DFT results

orthorhombic ZnCs₂Br₄ [Pnma, No. 62] by r2SCAN -> volume per atom 39 Å3/atom; vs experimental value: volume 38.24 Å³/atom (diffraction)
Sc3CuGe3 [C2/m] by isotropic Eliashberg theory in r²SCAN -> T_c (iso. Eliashberg, r2SCAN, incl. any SOC correction) 0.0 K
monoclinic SnBa₂Te₃ [C2/c, No. 15] by perturbation theory (r²SCAN) -> high-frequency dielectric constant used as input to AMSET 7.7
Cu6Sn5 [C2/c] by r2SCAN -> volumetric mass density 8.33 g/cm^3, energy relative to competing phases 19 meV atom⁻¹, cohesion energy 3.59 eV atom⁻¹, density of states at the Fermi level 0.30 per eV per atom; vs experimental value: Cu6Sn5 (NiAs type, P63/mmc): density 8.28 g/cm³
monoclinic ZrAg₂F₇ [C2/c, No. 15], (010) slab by r²SCAN+rVV10 (remark: may be polar) -> γ_surf 0.6 J/m²
monoclinic AsSe₂ [C2, No. 5] by derived from AMSET without the carriers' screening of phonons (r²SCAN's bands fitted to HSE06's, with spin-orbit coupling), and from the phonons' Boltzmann equation (r²SCAN+rVV10) -> figure of merit zT at 600 K and optimal electron doping, with κ_l scaled from its 300 K value 1.101
orthorhombic SnMgAsP [I2₁2₁2₁, No. 24] by Boltzmann equation in r²SCAN -> relative coherence contribution to the lattice thermal conductivity at 300 K (BTE, r2SCAN) 0.58 %, ratio of largest to smallest principal lattice thermal conductivity at 300 K from the phonon Boltzmann equation at the r²SCAN level 1.08, lowest directional κ_L at 300 K (r2SCAN) 12.8 W/mK, average phonon linewidth-to-frequency ratio at 300 K from the Boltzmann transport equation with r2SCAN 0.79 %, directionally averaged lattice thermal conductivity κ_L at 300 K from the r2SCAN phonon BTE 13.36 W/mK
trigonal HgMg₂F₆ [P-31m, No. 162] by r2SCAN -> compression modulus 86 GPa
orthorhombic CrAg₂O₄ by r2SCAN -> volume per atom 14 Å3/atom; vs experimental value: volume 13.99 Å³/atom (diffraction)
orthorhombic PtLuSi [Pnma, No. 62] by Eliashberg theory (on r²SCAN's linear response, with PBEsol's spin-orbit correction) -> λ × mean-squared phonon energy from r2SCAN (SOC correction included, if any) 152 meV², logarithmic average phonon frequency ω_log 13.8 meV
monoclinic SnHfSi₄O₁₂ [C2/c, No. 15] by r2SCAN (remark: without LO-TO splitting) -> maximum zone-center phonon frequency (no LO-TO splitting) 1146 cm⁻¹
Sc8ZrN6 [R-3], (01-18) surface by r2SCAN -> γ_surf 2.2 J/m²
monoclinic SnZnSbP [Cc, No. 9] by BSE on r²SCAN -> phosphorus K-edge XANES linear dichroic signal 0.34 Mb, redshift of the first phosphorus K-edge peak from the conduction band onset by the Bethe-Salpeter equation -0.1 eV
orthorhombic Sc₆ZnS₄ [Cmcm, No. 63] by r2SCAN -> volume per atom 19 Å3/atom
cubic ordered Mg₀.₂₅Cd₀.₇₅S [P-43m, No. 215] by HSE06 -> calculated E_g (direct) 2.66 eV
Ni4Al3Ge [R3] by r²SCAN, for the best-conducting or the mean polarisation (remark: above a zero of ε1 at 0.66 eV that is too damped to count) -> first plasmon energy E_p (best-conducting or mean polarisation) 19.41 eV
orthorhombic Li₂SiO₃ [Cmc2₁, No. 36] by TASK -> calculated offset of the lowest direct gap above the band gap from the TASK meta-GGA 0.29 eV
NbV2P [Cmcm] by r2SCAN -> total magnetic moment per atom 0.0 μB/atom
cubic MnBa₂TeO₆ [Fm-3m, No. 225] by r²SCAN+U -> phonon mean free path at 50% cumulative lattice thermal conductivity at 300 K (BTE, r2SCAN+U) 22.7 nm, 4-phonon to total scattering rate ratio τ_4ph⁻¹/τ_tot⁻¹ for heat-carrying modes (phonon BTE, r2SCAN+U, 300 K) 12.8 %, gain in phonon thermal conductivity at 300 K with a single isotope per element (r2SCAN with a Hubbard U) 0.78 %
orthorhombic La₄P₃S [Cmmm, No. 65] by r2SCAN -> ΔH_f -2.0 eV atom⁻¹
hexagonal ZnYGe [P6₃/mmc, No. 194] by r2SCAN -> ρ(300 K) for 8 nm × 8 nm wire (r2SCAN, SOC-corrected where applicable) 55.1 μΩ-cm, Drude momentum relaxation time of electrons at 300 K in r2SCAN, with any spin-orbit coupling correction included 21.7 fs, phonon-limited resistivity at 77 K from the Ziman formula (r2SCAN, including any spin-orbit correction) 5.08 μΩ-cm, plasma energy ħω_p (r2SCAN) 2.70 eV, d ln ρ_e-ph/dT at T = 300 K (r2SCAN, SOC-corrected where applicable) 0.358 % per K, ρ_max/ρ_min over directions (r2SCAN, SOC-corrected where applicable) 2.37
monoclinic BiBO₃ [P2₁/c, No. 14] by HSE06 -> calculated band gap 4.4 eV
cubic Hg₃PtCs [Pm-3m, No. 221] by r2SCAN -> modulus of elasticity in shear 17 GPa, Young's modulus 44 GPa
PaSc [P-6m2] by r²SCAN+rVV10, Reuss's bound at 300 K -> r2SCAN-calculated K_Reuss at 300 K 71.2 GPa